Calculated properties

We ran GW (G₀W₀@r2SCAN) on ordered In0.5Al0.5Sb (R3m) (start: r²SCAN) and found that its calculated band gap is 1.30 eV.
We ran r2SCAN, of the electrons alone, at long wavelengths on BiO(IO3) (Pca21) and found that its refractive index is 2.311 and its birefringence is 0.124.
We ran r2SCAN on NbS3 (P21/m) (wavelength: 633, thickness: 10) and found that its least plasma energy over polarisations is 1.37 eV, its reflectance at 633 nm is 24 %, its plasmonic quality −ε1/ε2 at 633 nm is 0.00, its lightness L* is 54, its redness a* is 5 and its yellowness b* is -8.
When MgNiCu4H4 (Cmmm) is calculated with r2SCAN, the volume is 8.3 Å³/atom.
We ran r2SCAN+rVV10 on SnGe2Te3 (P3m1) and found that its density is 6.23 g/cm³, its energy above competing phases is 21 meV/atom and its cohesive energy is 3.30 eV/atom.
We ran LDA on K2W4O13 (P6) (window: 50 70) and found that its strongest infrared line between 50 and 70 cm⁻¹ is 65 cm⁻¹, its strength of the strongest infrared line between 50 and 70 cm⁻¹ is 281 km/mol per formula unit, its strength per volume of all the infrared lines between 50 and 70 cm⁻¹ is 2.11 km/mol per Å³, its share of the strongest infrared line between 50 and 70 cm⁻¹ in the strength of all is 1 % and its highest vibration at Γ, without the longitudinal shift is 993 cm⁻¹.
When CaAgSb (P63mc) is calculated with a learned potential, quasi-harmonic to first order, on a structure that the potential relaxed and DFT didn't, the mean linear thermal expansion at 300 K by a learned potential is 19.8 10⁻⁶/K, the mean Grüneisen parameter at 300 K by a learned potential is 2.01, the thermal pressure coefficient at 300 K by a learned potential is 3.30 MPa/K, the thermal expansion along a at 300 K by a learned potential is 8.9 10⁻⁶/K, the thermal expansion along b at 300 K by a learned potential is 8.9 10⁻⁶/K and the thermal expansion along c at 300 K by a learned potential is 41.7 10⁻⁶/K.
When MgNi2As2 (I4/mmm) is calculated with r2SCAN, the net moment is 0.00 μB/atom.
We ran r2SCAN on Ti4C (R-3m) and found that its energy of formation is -0.41 eV/atom.
We ran r2SCAN+rVV10 on CsSbTe2 (R3m) and found that its density is 5.45 g/cm³, its energy above competing phases is 25 meV/atom and its cohesive energy is 2.76 eV/atom.
We ran r2SCAN, from the optical spectrum on CaPdSn (F-43m) and found that its plasma energy of the free electrons is 5.27 eV.
When Th4Si3As (Pm-3m) is calculated with r2SCAN, the phonon-limited resistivity at 300 K is 31.3 μΩ cm.
When RbCuTiTe3 (C2221) is calculated with r2SCAN, of the electrons alone, at long wavelengths, the refractive index is 2.584 and the birefringence is 0.537.
When NiCr2Se2S2 (C2/m) is calculated with r2SCAN, the net moment is 0.00 μB/atom.
We ran HSE06, on the structure from r2SCAN on AgC2O2 (C2/m) and found that its electronic permittivity in HSE06 is 3.84.
We ran r2SCAN+rVV10 on Cd6As (P4/mmm) and found that its net moment is 0.00 μB/atom.
When Cs2O (R-3m) is calculated with HSE06, the volume is 37.2 Å³/atom. As measured, Cs2O (R-3m) has a volume of 33.10 Å³/atom (diffraction).
When Y5Ir3 (P63/mcm) is calculated with r2SCAN, the Fermi velocity is 2.63 10⁵ m/s.
We ran r2SCAN+rVV10 on NdRu2Rh2B4 (P-4) (remark: 4f moments left out) and found that its net moment is 0.00 μB/atom.
We ran PBEsol on BaDyS2 (Fd-3m) and found that its bulk modulus is 73 GPa.
When LiRuO2 (Pnnm) is calculated with r2SCAN (remark: the magnetic order is undecided), the largest atomic moment is 0.15 μB, the magnetisation is 0.08 T, the size of the spin polarisation at Fermi level is 7 % and the lead of parallel spins over the best other order is 0.0 meV per magnetic atom.
When TiPN3 (Amm2) (ISPIN = 1) is calculated with r2SCAN, the density is 3.15 g/cm³ and the cohesive energy is 5.46 eV/atom.
When K2BaSnTe4 (I-42m) is calculated with HSE06, the calculated band gap is 1.56 eV.
We ran r2SCAN on LiSr3SbO6 (R-3c) and found that its energy of formation is -2.62 eV/atom.